Crystal; Space group; Case; Theory; Remark; Result; experiment
hexagonal tantalum digermanide (TaGe2); P6_222, no. 180; at 20 GPa; HSE12s; without LO-TO splitting; highest Γ-point phonon frequency 296 1/cm; -
Er2PdAg; P4/mmm; -; MS1; doubtful; average band velocity magnitude at E_F 1.748 10⁵ m/s; -
InGaAl2P4; P-42m; +2.4% uniaxial strain along [001], other dimensions held; DD-r2SCANH; -; calculated electronic band gap 2.3 eV; -
Sc2S2Se; R-3m; -; ωB97X; -; calculated minimum direct band gap 8.348 eV; -
tetragonal Ga2Se2Te; I4_1md, no. 109; -; HSEsol; -; calculated electronic band gap 2.5 eV; -
rhombohedral Mg3Hg2Te5; R3m, no. 160; -; PET-MAD-S 1.6 (machine-learned potential); -; lowest zone-center optical phonon frequency (negative if imaginary) 15.14 1/cm; -
In4Ga2P3As3; Pmm2; -; PET-MAD-S 1.6 (machine-learned potential); -; bulk elastic modulus 63 GPa; -
tetragonal ScTiS; P4/nmm, no. 129; -; SOGGA11; -; "electronic DOS in a window of about ±0.2 eV centered on the Fermi energy 1.129 states/eV per atom; largest atomic spin magnetic moment 0.000 Bohr magnetons"; -
tetragonal Sc2CuSi2; P4/mbm, no. 127; -; PBEsol; -; cell volume per atom 16 Å3/atom; -
monoclinic gadolinium pyrosilicate (Gd2Si2O7); C2/m, no. 12; -; PBEsol; doubtful; m_h* (harmonic average over directions) 1.272 m_0; -
cubic LaYAuZn; F-43m, no. 216; -; PBEsol+SOC; -; "single-crystal elastic constant C44 27.87 GPa; ν_H 0.353; longitudinal sound velocity v_l (polycrystalline) 3.477 km s⁻¹; transverse wave speed c_T in a polycrystalline solid 1.656 km s⁻¹; θ_D from the mean sound velocity 192.5 K"; -
cubic SrMg4Sc; F-43m, no. 216; -; PET-OMat-S (machine-learned potential); without LO-TO splitting; highest Γ-point phonon frequency 306 1/cm; -
tetragonal ZrRhPdAl; I-4m2, no. 119; -; PBEsol; doubtful; intrinsic resistivity at 300 K 48 μΩ·cm; -
tetragonal YRhAu2; I4/mmm, no. 139; -; BEEF-vdW; -; "electronic DOS in a window of about ±0.2 eV centered on the Fermi energy 0.337 states/eV per atom; average band velocity magnitude at E_F 5.182 10⁵ m/s"; -
orthorhombic InGa3Al2N6; Pmm2, no. 25; -; PET-OMAD-S+D3(BJ) (machine-learned potential); -; "lowest zone-center optical phonon frequency (negative if imaginary) 88.19 1/cm; orientation-averaged phonon thermal conductivity at 300 K 54.56 W/(m·K); average lattice thermal conductivity of the isotopically pure crystal at 300 K 56.92 W/(m·K)"; -
K2Li2SeTe; P4mm; -; HSE06; -; calculated electronic band gap 3.2 eV; -
rhombohedral Zn5S2SeTe2; R3m, no. 160; -; PBEsol; -; m_h* (harmonic average over directions) 0.225 m_0; -
Ca2SnSe2S; Imm2; -; MACE-MPA-0 (machine-learned potential); -; lowest zone-center optical phonon frequency (negative if imaginary) 33.90 1/cm; -
hexagonal SnCdSe2; P6_3mc, no. 186; -; rVV10; -; cell volume per atom 32 Å3/atom; -
MgIr2In; Fm-3m; -; LDA; -; bulk elastic modulus 199 GPa; -
orthorhombic indium oxide (In2O3); Pbcn, no. 60; -1.5% uniaxial strain along [010]; PBEsol; doubtful; "direction-averaged optical dielectric constant 5.395; directionally averaged long-wavelength refractive index 2.323"; unstrained In2O3 (Ia-3): electronic permittivity = 4.08 (single crystal), refractive index = 2.043 (single crystal, at 800 nm)
rhombohedral GaIn4As3Bi2; R3m, no. 160; -; HSE06; -; cell volume per atom 31 Å3/atom; -
RbK2TaSe4; I-42m; -; r2SCAN; -; cell volume per atom 38 Å3/atom; -
orthorhombic NaYSeTe; I2_12_12_1, no. 24; -1.6% biaxial strain in the (001) plane; PBEsol; doubtful: it relaxed to a cell whose proportions differ from the given one's by over 8%; "strain energy per atom 3.588 meV per atom; mean biaxial stress (tension positive) -1.067 GPa"; -
MgPb4Se2Te3; R3m; -; PET-OMat-S (machine-learned potential); -; heat of formation -0.4 eV per atom; -
tetragonal Rh2PdZn3; P4/mmm, no. 123; -; PBEsol; -; electronic DOS in a window of about ±0.2 eV centered on the Fermi energy 0.414 states/eV per atom; -
rhombohedral La4Ti3O12; R-3, no. 148; +1.5% biaxial strain in the (0001) plane; HSE06; -; calculated minimum direct band gap 4.446 eV; La4Ti3O12 (R-3): optical gap = 3.9 eV (at an unstated temperature, from a diffuse-reflectance Tauc plot, on a powder)
cubic CaPdAg4; F-43m, no. 216; +1% biaxial strain in the (111) plane; SCAN; -; electronic DOS in a window of about ±0.2 eV centered on the Fermi energy 0.266 states/eV per atom; -
ScCoFeGe2; I-4m2; -; PBEsol; -; lowest zone-center optical phonon frequency (negative if imaginary) 141.0 1/cm; -
rhombohedral bismuth sulfide (Bi2S3); R-3c, no. 167; -; r2SCAN; -; cell volume per atom 28 Å3/atom; Bi2S3 (Pnma): volume = 25.11 Å³/atom (diffraction)
rhombohedral Zn2STe; R3m, no. 160; -; PBEsol; -; lowest zone-center optical phonon frequency (negative if imaginary) 34.25 1/cm; -
tetragonal sodium cadmium phosphate (NaCdPO4); I-4, no. 82; +3% biaxial strain in the (100) plane, other dimensions held; HLE16; -; "direction-averaged optical dielectric constant 2.122; directionally averaged long-wavelength refractive index 1.457"; -